Calculated properties

orthorhombic Pd₅Ba₂Ge₄ (Cmce) / r²SCAN / atomic volume: 21.1 Å³ per atom [experimental value: volume 20.69 Å³/atom (173 K, diffraction)]
tetragonal TiScSb (P4/nmm) / r²SCAN / atomic volume: 21.0 Å³ per atom
Sr3Al3N5 (P-1) / r²SCAN / atomic volume: 14.6 Å³ per atom
monoclinic SnScRbO₄ (Pm) / r²SCAN / atomic volume: 16.7 Å³ per atom
orthorhombic ZnIr₃ (Imm2) / r²SCAN / atomic volume: 14.0 Å³ per atom
gudmundite (FeSbS) / r²SCAN / atomic volume: 16.4 Å³ per atom [experimental value: volume 16.63 Å³/atom (diffraction)]
tetragonal Ni₂SrGe₂ (I4/mmm) / r²SCAN / atomic volume: 17.8 Å³ per atom
monoclinic In₂Ag₂Te₃S (C2) / HSE06+D3 / atomic volume: 29.9 Å³ per atom
MgAl2C2 (P3m1) / r²SCAN / atomic volume: 12.3 Å³ per atom [experimental value: MgAl2C2 (P-3m1): volume 11.49 Å³/atom (298 K, diffraction)]
cubic Mo₂Nd₃Li₃O₁₂ (Ia-3d) / r²SCAN / atomic volume: 12.1 Å³ per atom
CaMgB2O5 (P21/c) / r²SCAN / atomic volume: 10.2 Å³ per atom [experimental value: volume 10.32 Å³/atom (diffraction)]
tetragonal V₂BiLaO₈ (I-4m2) / HSE / atomic volume: 14.7 Å³ per atom
tetragonal Ga₂CuLiTe₄ (I-4) / HSE / atomic volume: 28.6 Å³ per atom
hexagonal GaPt (P6₃/mmc) / r²SCAN / atomic volume: 16.9 Å³ per atom
hexagonal Pt₅Ba (P6/mmm) / r2SCAN+rVV10 / atomic volume: 19.1 Å³ per atom
orthorhombic copper chromate (Cmcm) / r2SCAN+U / atomic volume: 11.8 Å³ per atom
hexagonal Ru₅Ta (P-62m) / r²SCAN / atomic volume: 14.2 Å³ per atom
orthorhombic Hf₂₃PdN₁₂ (Pmm2), no spin / r²SCAN / atomic volume: 15.3 Å³ per atom
Zr6F (P-31m), no spin / r²SCAN / atomic volume: 20.9 Å³ per atom
triclinic GaSrSbO₅ (P-1), no spin / r²SCAN / atomic volume: 13.4 Å³ per atom
trigonal Sn₂Mg₆Ge (P-3m1) / r²SCAN / atomic volume: 24.3 Å³ per atom
W10O29 (P2/m) / r²SCAN / atomic volume: 13.8 Å³ per atom [experimental value: volume 13.67 Å³/atom (diffraction)]
InGeTe (R-3m) / rev-vdW-DF2 / atomic volume: 31.7 Å³ per atom
orthorhombic AlCa₂Ge₂ (Ibam) / r²SCAN / atomic volume: 25.0 Å³ per atom
triclinic Mo₈Zr₃SiO₃₂ (P1), no spin / r2SCANh / atomic volume: 12.8 Å³ per atom
monoclinic Hg₂As₃Br (C2/c) / r²SCAN / atomic volume: 26.1 Å³ per atom
rocksalt lead(II) selenide / HSE / atomic volume: 29.4 Å³ per atom [experimental value: volume 28.67 Å³/atom (298 K, diffraction)]
tetragonal Ni₄Fe₅ (I4/mmm) / r²SCAN / atomic volume: 11.2 Å³ per atom
orthorhombic In₉Ni₄Gd₁₁ (Cmmm) / r²SCAN / atomic volume: 24.2 Å³ per atom
monoclinic InCu₂Se₃ (Cc) / r2SCAN+rVV10 / atomic volume: 22.6 Å³ per atom
hexagonal BaGeTeO₆ (P-6c2) / HSE / atomic volume: 14.6 Å³ per atom
orthorhombic Au₂CuSr₃ (Cmcm) / r2SCAN+rVV10 / atomic volume: 28.5 Å³ per atom